Computed values

crystal; space group; case; observed; method; remark; result
WC-type NbN; P-6m2; Bi substituting for Nb, 1 in 18; -; DFT-PBE; -; "a 2.980 Å; c-axis lattice parameter 2.915 Å; mean dopant-site bond length (CN = 6) 2.446 Å; volume change per atom 2.338 %"
bcc elemental iron; -; (111) slab, 7.2 Å thin film; work function 4.81 eV (bcc, single crystal, (111) face, photoemission); DFT-PBEsol; -; E_vac − E_F 4.1 eV
monoclinic Li2ZrO3; C2/c; (010) surface, 9.1 Å film; bulk Li2ZrO3 (C2/c): smallest direct gap 5.5 eV (powder, UV-vis diffuse reflectance); HSE06@PBE; -; calculated bandgap 4.9 eV
B4P3N; P-43m; -; -; GFN1-xTB (tight binding); doubtful; electron band mass 0.93 m₀
KNaLi6Pb2O8; P1; -; -; DFT-r2SCAN; -; electron band mass 0.47 m₀
CaNi2Si2; I4/mmm; -; a = 3.987, c = 9.672 Å (diffraction); DFT-PBE; -; "a 4.002 Å; c-axis lattice parameter 9.661 Å; volumetric mass density 4.586 g cm⁻³; avg. NN distance r_NN 2.468 Å; shortest nearest-neighbor distance 2.311 Å"
CoAl4; R-3m; (10-11) slab, 4.9 Å thin film; -; PW91; doubtful: it includes the strain energy of another functional's geometry; surface energy per unit area 1.2 J/m²
Au3In; I4/mmm; (100) slab, 4.1 Å thin film; -; DFT-PBE; doubtful: it includes the strain energy of another functional's geometry; surface energy per unit area 0.6 J/m²
PtSeTe; P3m1; (11-20) slab, 9.8 Å thin film; -; DFT-PBE; doubtful: it includes the strain energy of another functional's geometry; surface energy per unit area 0.8 J/m²
WMoS4; Pmma; 2D slab, 1 monolayer; -; PET-MAD-S 1.6+D3(BJ) (machine-learned potential); -; ΔH_f -1.0 eV/atom
GaAlN2; P3m1; neutral Ga vacancy (site 3 of 3), 48-atom cell; -; DFT-PBE; doubtful; net spin magnetisation per cell 1 μ_B
manganese diboride; P6/mmm; molybdenum on the manganese site (MoMn), site fraction 1/8; -; DFT-PBEsol; -; "a 2.996 Å; c-axis lattice parameter 2.943 Å; mean dopant-site bond length (CN = 12) 2.307 Å; volume change per atom 2.727 %"
Ca3Ag; Pm-3m; -; -; DFT-r2SCAN; -; ΔH_f 0.0 eV/atom
MoAl5; R-3c; neutral Mo-on-Al antisite (next to 10 Al and 2 Mo), 48-atom cell; -; DFT (LDA); -; DOS within ~0.4 eV of E_F 0.297 states/eV per atom
InAlSbBi; R3m; -; -; DFT-PBE; doubtful; "G_H 19.96 GPa; Hill-averaged Young's modulus 50.89 GPa; elastic modulus C11 67.39 GPa; elastic modulus C12 25.86 GPa; elastic modulus C13 19.69 GPa; elastic modulus C33 73.95 GPa"
GaB3SbP3; R3m; -; -; MACE-MPA-0 (machine-learned potential); -; bulk elastic modulus 109 GPa